We ran evGW0@r2SCAN on RbMg4Sb3 [R-3m] and found that its calculated band-gap energy is 1.49 eV.
When Ag₂La₂Ba₂SeS₅ [Cm, monoclinic] is calculated with DD-r2SCANH+SOC, the calculated band-gap energy is 2.55 eV.
When Li₄Cs₂Br₅Cl [I4̄2m, tetragonal] (+1.2% shear strain between [100] and [001]) is calculated with CAM-B3LYP, the calculated band-gap energy is 8.86 eV.
We ran HSE06 hybrid DFT on Zn₂HgCd₃Se₆ [P3m1, trigonal] (on the lattice of Cd3HgZn2S6) and found that its calculated band-gap energy is 1.52 eV.
When Sc3Rb2CuO6 [C2/m] is calculated with r2SCAN meta-GGA, the calculated band-gap energy is 2.97 eV.
We ran HISS on rhombohedral AlLaO₃ (+1.6% uniaxial strain along [0001]) and found that its calculated band-gap energy is 6.03 eV. Experimentally, unstrained AlLaO3 (R-3c) has a band gap of 5.6 eV (single crystal, optical measurement).
When Mo₂ZrO₈ [Pmn2₁, orthorhombic] (+2% uniaxial strain along [001], other dimensions held) is calculated with DD-RSH-CAM, the calculated band-gap energy is 6.51 eV.
When Ru3Ga [Fm-3m] is calculated with DFT-LDA, the calculated band-gap energy is 0.00 eV.
When β-BeO (at 10 GPa) is calculated with HSEsol, the calculated band-gap energy is 9.36 eV. In the lab, BeO (wurtzite, P63mc) at ambient pressure shows a band gap of 10.6 eV.
When NiVSi [C2/m, monoclinic] is calculated with HSE06 hybrid DFT, the calculated band-gap energy is 0.00 eV.
When HgZn₂CdSeTe₃ [Cm, monoclinic] is calculated with HSE06 hybrid DFT, the calculated band-gap energy is 1.13 eV.
When NiZr₄Si [I422, tetragonal] is calculated with WC, the calculated band-gap energy is 0.00 eV.